Crystal & Space group & System & Method & Remark & Result & experiment \\
\hline
rhombohedral MoS2 & - & H interstitial, μ_i = μ_i(pure element) for every species & rev-vdW-DF2 with HSE06 band edges & a lower state may be missing; not checked against measurements & formation energy with Fermi level in mid gap 1.40 eV; most stable charge with Fermi level in mid gap 1 e & - \\
HfO2/nitrided SiO2 on Si(001) & - & mean line of the regular Si atoms inside the amorphous SiO2 on the channel's upper face in a stack & PBEsol ΔSCF on HSE06 geometries & one small model of the interface; the frozen core made Si's shifts 12% too large in test molecules; includes this model's interface dipole & core-level Si 2p binding-energy shift (relative to the mean line inside the Si) 3.36 eV & - \\
the gas-phase dissociative electron attachment e⁻ + SeCl(OMe) → SeCl⁻ + OCH3 & - & - & B2GP-PLYP-D3(BJ)//ωB97X-D3(BJ) & not checked against measurements & thermochemical threshold energy at 0 K -0.06 eV & - \\
pseudomorphic Ni/Ag(110) & - & 1 ML & r2SCAN+rVV10 & - & work function 4.25 eV; shortest distance from the first layer to substrate Ag 2.55 Å; Bader charge per atom of the first layer 0.12 e; magnitude of the top layer's Hirshfeld spin moment per atom 0.98 μB; top layer's d-band centre relative to the Fermi level -1.58 eV & - \\
a-InGaZnO4 at a low density of 4.75 g/cm³ & - & H atom (of a hydroxyl; nearest O at 0.992 and 1.73 Å; its O has Zn at 1.90 Å (which has 4 O), In at 2.12 Å (5 O)) at interstitial H (charge -1; as a hydroxyl; nearest metals Zn at 2.5 Å, In at 2.7 Å, In at 2.7 Å, Ga at 2.9 Å and Ga at 3.6 Å) & LAK on r2SCAN geometries & such values missed their lab check, which had only other elements; a learned potential made the glass; it may ionize in a larger cell; metals trap two of the electrons, and in HSE06 such forms are almost never as stable as charge +1 & quadrupole coupling C_Q of ²H 0.210 MHz; field-gradient asymmetry η 0.11 & - \\
hydroxylated α-quartz SiO2(0001) (9.7 geminal silanols/nm²) & - & etch step (*O)Si(OH)3 + H2O(g) + H2O(g) → *OH + H2O(g) + Si(OH)4(g) (H2O breaking the last Si-O back bond, with a second H2O as the proton's relay; once the site has reacted with 1 H2O), cell area 1.44 nm² & HSE06-D3(BJ)//r2SCAN+rVV10 with a ωB97M-V cluster correction & r2SCAN+rVV10 missed its lab check on barriers; a higher saddle may lie on the way & activation barrier (from the adsorbed state) 2.35 eV; transition-state energy (relative to the separated reactants) 1.23 eV; reverse barrier (from the adsorbed products) 2.18 eV & - \\
bare Mo(110) & - & reaction Hf(NMe2)4 → C8H23HfN4* + H* (by C-H scission; Hf(NMe2)4 = tetrakis(dimethylamido)hafnium) at a full inhibitor layer of butylphosphonic acid (bound by BuPO3H2 → PC4H10O3* + ½ H2; 5.9 per nm²), 1.54 nm² cell, gas at 10 Pa & transition-state theory on r2SCAN+rVV10 & not checked against measurements; a surface atom is drawn up, over an unknown barrier; from a constrained structure, not a true saddle; its electronic state is in doubt; the inhibitors move aside, over an unknown barrier; with estimated vibrations & log10 of the prefactor of the reaction from the adsorbed state in s⁻¹ (250 °C) 9.1; log10 of the rate constant of the reaction from the adsorbed state in s⁻¹ (250 °C) -82.6 & - \\
SiFI(a) → SiI(a) + F(a) on the (110) face of CsCl-prototype RuSi terminated by both Ru and Si & - & - & optB88-vdW//rev-vdW-DF2 & not checked against measurements & reaction energy (each species adsorbed separately) 0.56 eV & - \\
Ni replacing Mo at the (112)[1-10] STGB in C11b MoSi2 & - & lowest-energy site, one solute atom per 0.82 nm² & r2SCAN meta-GGA & - & shortest Ni-Si distance from the solute 2.37 Å; shortest Ni-Mo distance from the solute 2.96 Å; Bader charge of the Ni solute -0.30 e; Voronoi volume of the Ni solute 13.4 Å³ & - \\
amorphous multicomponent oxide with In, Ga and Zn cations in a mole ratio of 1:1:4 & - & O atom (bonded to 1 In and 3 Zn at 1.91 to 2.17 Å), defect-free quenched configuration #2 & r2SCAN meta-GGA & such values missed their lab check; a learned potential made the glass & quadrupole coupling C_Q of ¹⁷O -1.35 MHz; field-gradient asymmetry η 0.78 & - \\
Hf-substitutional Ni in freestanding ML 1T-HfS2 & - & - & HSE06 hybrid DFT & a hybrid suits the metal reservoir poorly; a lower bound, as the guest's own compounds aren't counted; not checked against measurements & formation energy when neutral (Hf-rich, with Ni from fcc Ni) 5.76 eV; formation energy when neutral (S-rich, with Ni from fcc Ni) 0.44 eV & - \\
β-Ga2O3 & C2/m, no. 12 & C at the O position, 3-coordinated O site next to two Ga_tet, uncharged, C off-site in the optimized geometry, [defect] = 1x10^20 cm^-3 & r2SCAN + T-matrix and Boltzmann transport & this method missed its lab check; the longest shear waves are probably too slow & mean phonon-defect scattering rate (1 THz) 0.21 ns⁻¹ & - \\
amorphous hydrogenated silicon carbonitride (a-SiCN:H) containing 39 at.% hydrogen (Si36N22C28H54 model) & - & reaction Si-CH3 + HF → Si-F + CH4 of one molecule with one Si-CH3 bond, one representative 1.86 Å Si–C bond, first shell of attacked Si: 3 N + 1 C, of leaving C: 3 H + 1 Si at 109°, 112° and 113° from the bond, values at the reaction saddle point & r2SCAN+rVV10 & the glass is a bond-switching model & imaginary wavenumber with the rest of the glass held still 773 cm-1; distance from the attacked Si to the leaving C 2.12 Å; distance from the attacked Si to the molecule's F 2.00 Å; distance from the molecule's F to the transferred H 1.19 Å; distance from the leaving C to the transferred H 1.33 Å & - \\
2H-S2W & - & C at the W position & r2SCAN+rVV10 with HSE06 band edges & a charge may not be stable & transition level above valence band (-1/-2) 1.34 eV; transition level below conduction band (-1/-2) 0.24 eV & - \\
wurtzite GaN & - & (0001) film at +2% biaxial strain, uniform polarization reversal through the layered hexagonal structure & HSE06 on r2SCAN+rVV10 geometries & - & theoretical band gap (at the transition state) 2.96 eV & - \\
isolated neutral Pt–Pb diatomic system & - & lowest electronic state found, relative to the separated-atom limit & scalar-relativistic LDA & not checked against measurements; lacks spin-orbit coupling, which matters here & interaction energy (2 Å apart) -2.339 eV; interaction energy (2.2 Å apart) -4.976 eV & - \\
Σ3 (112)[1-10] symmetric tilt grain boundary of CsCl-structured RuAl with F in interstitial sites & - & areal solute density 1.15 atoms/nm² & DFT (PBEsol) & not checked against measurements & segregation energy from the same sort of site in bulk RuAl (negative if bound) (most stable site) -1.31 eV & - \\
a-SiO2 between platinum (111) contacts & - & O atom (bonded to 1 Si at 1.62 Å and 2 Pt at 2.13 to 2.14 Å; 1.5 Å outside the electrode's outer plane) in a stack & PBEsol ΔSCF on r2SCAN geometries & atoms' shifts narrowly missed their lab check; one small model of the interface; the stack has a lower, rebuilt form; the shift's zero is unsure by a few tenths of an eV & core-level O 1s binding-energy shift (relative to the mean line 3 to 5.5 Å from the metal in the amorphous SiO2) -1.61 eV; initial-state part of the O 1s shift (relative to the mean line 3 to 5.5 Å from the metal in the amorphous SiO2) 0.83 eV; final-state (screening) part of the O 1s shift (relative to the mean line 3 to 5.5 Å from the metal in the amorphous SiO2) -2.44 eV & - \\
the gas-phase dissociation IrCl3 → IrCl2 + Cl & - & - & ωB97M-V//ωB97X-D3(BJ) & not checked against measurements & bond dissociation energy at 0 K 2.34 eV & - \\
clean Ru(0001) compared with amorphous HfO2 with an OH density of 6.7 nm⁻² & - & initial uptake of HfCl4 after the inhibitor trimethylamine (100 Pa; a layer with a one-molecule gap in each cell wherever it stays), precursor gas at 10 Pa & transition-state theory on rev-vdW-DF2//r2SCAN+rVV10 (no better than guessing on published processes) & this method missed its lab check on sticking probabilities; first steps on ideal surfaces, not a film's selectivity; one patch of a glass that a learned potential made; this approach missed its lab check on selectivity; uptake on HfO2 may be too high; uptake on Ru(0001) may be too high & log10 of the uptake rate on Ru(0001) over that on HfO2 (150 °C) 0.0; log10 of the uptake rate on Ru(0001) over that on HfO2 (250 °C) 0.0 & - \\
aq. reaction producing SiH2(OH)2 + SbH3 from H2O + SiH2(OH)(SbH2) & - & 1 molar in pure water, molecules treated as undissociated, explicit solvent omitted & DLPNO-CCSD(T)/CBS//B3LYP-D4 plus ωB97M-V/SMD solvation & checked against only a few measurements & Gibbs energy of reaction at 25 °C -81.2 kJ/mol & - \\
O-deficient orthorhombic Pca2_1 Hf0.5Zr0.5O2 with uncompensated vacancies on 1.56% of the O sites & - & (001) thin film under -2% epitaxial strain, equal biaxial, one Hf16Zr16O63 SQS supercell, single-domain, Cartesian 1 along the longest lattice vector of the polar cell, 3 along +P with fluorite as the zero of polarization & r2SCAN meta-GGA & not checked against measurements & elastic constant C44 95 GPa; elastic constant C55 101 GPa; elastic constant C66 149 GPa & - \\
amorphous multicomponent oxide with In, Ga and Zn cations in a mole ratio of 4:1:1 & - & O atom (of a hydroxyl; neighbours Zn at 2.08 Å (which has 4 O), In at 2.17 Å (5 O), In at 2.31 Å (5 O); H at 1.009 Å; 1.01 Å from the defect) at interstitial H (charge +1; as a hydroxyl; nearest metals Zn at 2.4 Å, In at 2.5 Å, In at 2.6 Å, In at 2.7 Å and In at 2.7 Å) & HSE06 ΔSCF on r2SCAN geometries & a learned potential made the glass; without the cell's charged background, about 0.2 eV higher per unit of positive charge & core-level O 1s binding-energy shift (relative to its element's mean in the defect-free film) 1.21 eV & - \\
ZrO2 & P42/nmc & Re on Zr's site, in the growth that favours it most, with chemical potentials relative to the elements of 0 eV for Re and -6.23 eV for Zr & r2SCAN with HSE06 band edges & not checked against measurements & formation energy with Fermi level at valence band top (charge +3) -6.57 eV; formation energy with Fermi level at valence band top (charge +2) -4.38 eV; formation energy with Fermi level at valence band top (charge +1) -1.77 eV; formation energy with Fermi level at valence band top (charge 0) 2.12 eV; formation energy with Fermi level at valence band top (charge -1) 6.52 eV; formation energy with Fermi level in mid gap 1.09 eV & - \\
nitrided SiO2 on the 4H-SiC{0001} faces & - & interstitial O (charge 0; 0.5 Å into the 4H-SiC from the interface at the C face (000-1) of 4H-SiC; nearest its centre are O at 0.0 Å, C at 1.4 Å and Si at 1.6 Å) in a stack & PBEsol on HSE06 geometries & atoms' shifts narrowly missed their lab check; one small model of the interface; a lower structure may be missing & initial-state O 1s binding-energy shift caused by the defect (one atom 3.3 Å from the defect's centre) 0.08 eV; initial-state N 1s binding-energy shift caused by the defect (one atom 3.4 Å from the defect's centre) 0.08 eV; initial-state C 1s binding-energy shift caused by the defect (one atom 3.4 Å from the defect's centre) 0.03 eV; initial-state Si 2p binding-energy shift caused by the defect (one atom 3.5 Å from the defect's centre) 0.14 eV & - \\
WP2 & Cmc21 & - & rev-vdW-DF2 & - & volume 14.9 Å³/atom & volume 14.64 Å³/atom (diffraction) \\
electron-induced dipolar dissociation of gaseous GeClBr3 into Br⁻ and GeClBr2⁺ & - & - & ωB97M-V//ωB97X-D3(BJ) & not checked against measurements & thermochemical threshold energy at 0 K 8.02 eV & - \\
wurtzite GaN doped with 41.7% Lu on the cation sites & - & fully relaxed, single Ga28Lu20N48 SQS, single domain & HSE06 hybrid DFT & the same calculation in r2SCAN+rVV10 missed its lab check & piezoelectric constant d33 18.3 pm/V; piezoelectric constant d31 -7.4 pm/V; piezoelectric constant d15 -3.7 pm/V; piezoelectric constant d33,f of a clamped film (along c) 9.30 pm/V & - \\
gas-phase ion-pair formation e⁻ + AsH2(OSiMe3) → AsH(OSiMe3)⁺ + H⁻ + e⁻ & - & - & PBE0-D3(BJ)//ωB97X-D3(BJ) & not checked against measurements & thermochemical threshold energy at 0 K 9.90 eV & - \\
CH2N* → CH2* + N* on Ru(10-11) & - & - & r2SCAN+rVV10//rev-vdW-DF2 & the same calculation in rev-vdW-DF2 missed its lab check & activation barrier from the adsorbed reactant 1.21 eV & - \\
electron-impact dissociative attachment of PbOCl2 gas forming PbCl2 and O⁻ & - & - & B2GP-PLYP-D3(BJ)//ωB97X-D3(BJ) & not checked against measurements & thermochemical threshold energy at 0 K -0.53 eV & - \\
otherwise clean silicon (001)-(2×1) surface & - & reaction H* + H* → H2(g) (recombinative desorption) at neighbouring atoms of two dimers in one row (Si-H and Si-H), 2.36 nm² supercell & transition-state theory on rev-vdW-DF2//r2SCAN+rVV10 & r2SCAN+rVV10 missed its lab check on barriers; a bare dimer is flat rather than buckled in some state; the reference surface relaxed to a lower form & log10 of the rate constant of crossing the barrier in s⁻¹ (400 °C) -0.7; log10 of the rate constant of crossing the barrier in s⁻¹ (600 °C) 2.7; log10 of the rate constant of crossing the barrier in s⁻¹ (800 °C) 4.8; log10 of the rate constant of crossing the barrier in s⁻¹ (1000 °C) 6.3 & - \\